Simulation summary

- Fr2PdBr2Cl2 (Pmm2): the RPA on the volume (on PBEsol's orbitals) V0 (RPA) 40.24 Å³ per atom
- CuBeInS3 (Cc): the RPA on the volume (on PBEsol's orbitals) V0 (RPA) 18.49 Å³ per atom
- Cs5I4Cl (P4/mmm): the RPA on the volume (on PBEsol's orbitals) V0 (RPA) 44.34 Å³ per atom
- Cu3ScS3 (P-31m): the RPA on the volume (on PBEsol's orbitals) V0 (RPA) 16.24 Å³ per atom
- sodium fluoride (P63/mmc): the RPA on the volume (on PBEsol's orbitals) V0 (RPA) 12.38 Å³ per atom; vs experiment: NaF (Fm-3m): volume = 12.44 Å³/atom (303 K, diffraction)
- chalcopyrite CdSnP2 (I-42d): the RPA on the volume (on PBEsol's orbitals) V0 (RPA) 25.11 Å³ per atom
- Li14Si3O13 (C2): the RPA on the volume (on PBEsol's orbitals) V0 (RPA) 9.09 Å³ per atom
- B2 thallium monochloride: the RPA on the volume (on PBEsol's orbitals) V0 (RPA) 27.95 Å³ per atom; vs experiment: volume = 29.68 Å³/atom (diffraction)
- Li5PO (Cmc21): the RPA on the volume (on PBEsol's orbitals) V0 (RPA) 11.58 Å³ per atom
- Fr4HgSb2 (R-3m): the RPA on the volume (on PBEsol's orbitals) V0 (RPA) 54.91 Å³ per atom
- CuAu-ordered copper aluminium disulphide: the RPA on the volume (on PBEsol's orbitals) V0 (RPA) 18.49 Å³ per atom; vs experiment: CuAlS2 (I-42d): volume = 18.38 Å³/atom (diffraction)
- La2CdO4 (C2/m): the RPA on the volume (on PBEsol's orbitals) V0 (RPA) 17.57 Å³ per atom